- ZrVTeS7 (P1): DFT-PBE mean atomic volume 20.3 Å^3/atom
- WP (I41md): DFT-PBEsol mean atomic volume 14.3 Å^3/atom [experiment: WP (Pnma): volume 14.39 Å³/atom (diffraction)]
- cubic CdZn3Te4 (P-43m): MACE-MPA-0 (machine-learned potential) mean atomic volume 31.5 Å^3/atom
- trigonal AlInN2 (P3m1): SevenNet-l3i5 (machine-learned potential) mean atomic volume 13.3 Å^3/atom